| Formula | Space group | Case | Theory | Remark | Ionization potential (IP) [eV] | experiment |
|---|---|---|---|---|---|---|
| CdCl2-type CoCl2 | R-3m | sheet, 2 layers | rev-vdW-DF2 | - | 6.39 | - |
| orthorhombic MgGeN2 | Pna21 | (100) surface, 13.7 Å film | PBEsol | - | 4.90 | - |
| MnP<sub>2</sub>SnSe<sub>4</sub>S<sub>2</sub> | - | ultrathin sheet | LDA | - | 5.02 | - |
| MoWS<sub>4</sub> | Pm | ultrathin sheet, 1-layer | LDA | - | 6.05 | - |
| SiGe(11-20) surface | R-3m | slab thickness 3.9 Å, H-passivated | PBEsol | - | 4.97 | - |
| orthorhombic CsPbBr3 | Pnma | (010) surface, 9.1 Å film | PBEsol | - | 5.91 | CsPbBr3 (Pnma): ionisation energy 5.8 eV (film) |
| ZnCl<sub>2</sub>(100) surface | Pna2<sub>1</sub> | 9.6 Å thick layer | RPBE | - | 6.83 | - |
| orthorhombic BaCl2 | Pnma | (001) surface, 14.0 Å film | PBEsol+D3 | - | 6.80 | - |
| Ge<sub>2</sub>Si<sub>3</sub>(001) surface | C2/m | slab thickness 10.6 Å, H-passivated | LDA | - | 5.00 | - |
| w-BN(10-10) surface | P6<sub>3</sub>mc | 19.9 Å thick layer | r2SCAN | - | 6.62 | - |
| Zn<sub>2</sub>CdMg<sub>2</sub>Te<sub>5</sub>(010) surface | Imm2 | 6.7 Å thick layer | LDA | - | 5.57 | - |
| GeSnO<sub>4</sub>(010) surface | Cmmm | 9.8 Å thick layer | PBE | - | 7.12 | - |
| zinc blende SnC(110) surface | F-43m | slab thickness 8.9 Å, H-passivated | PBE0@PBE | - | 5.30 | - |
| AlGa<sub>2</sub>P<sub>3</sub>(100) surface | I-4m2 | 7.7 Å thick layer | HSE06@PBE | - | 5.96 | - |
| PdCs<sub>2</sub>C<sub>2</sub>(11-20) surface | P-3m1 | 11.5 Å thick layer | PBE | - | 2.21 | - |
| HfZrPtS6 | - | neutral S-on-Pt antisite in a sheet, 36-atom cell | vdW-DF2 | doubtful | 6.49 | - |
| Zr2SnPtS8 | C2/m | sheet, 1 layer | r2SCAN+D3(BJ) | - | 6.68 | - |
| MoWS<sub>2</sub>Se<sub>2</sub> | Cm | ultrathin sheet, N = 2 layers | LDA | doubtful | 5.32 | - |
| SiO2 | I-4 | (110) surface, 6.3 Å film | HSE06@PBE | - | 9.54 | SiO2 (amorphous): ionisation energy 9.4 eV |
| PbFCl(11-20) surface | P6<sub>3</sub>/mmc | 6.4 Å thick layer | PBE | - | 6.21 | - |
| RbKCu2O4 | Amm2 | (010) surface, 9.4 Å film | PBEsol | - | 3.59 | - |
| GaSb | - | (10-10) slab, ca. 11 Å thick, outermost antimony exchanged for arsenic | PBEsol | - | 4.79 | - |
| CdAs | Pbca | (010) surface, 7.8 Å film | PBE+D3 | - | 4.46 | - |
| MoSSe | P-3m1 | sheet, 2 layers | LDA | - | 4.82 | - |